First-principles data

Ni7Zn6Ge2 in Fd-3m; DFT-r2SCAN; volume per atom: 12.2 Å³ per atom
Ba24W7SeO48 in Fm-3m, No. 225; DFT-HSE06; volume per atom: 17.1 Å³ per atom
Sc6Mg5Sn in Cmmm, No. 65; DFT-r2SCAN; volume per atom: 22.8 Å³ per atom
zirconium nitride (ZrN) in P6_3/mmc, No. 194; DFT-r2SCAN; volume per atom: 12.3 Å³ per atom [lab value: ZrN (Fm-3m): volume 11.99 Å³/atom (diffraction)]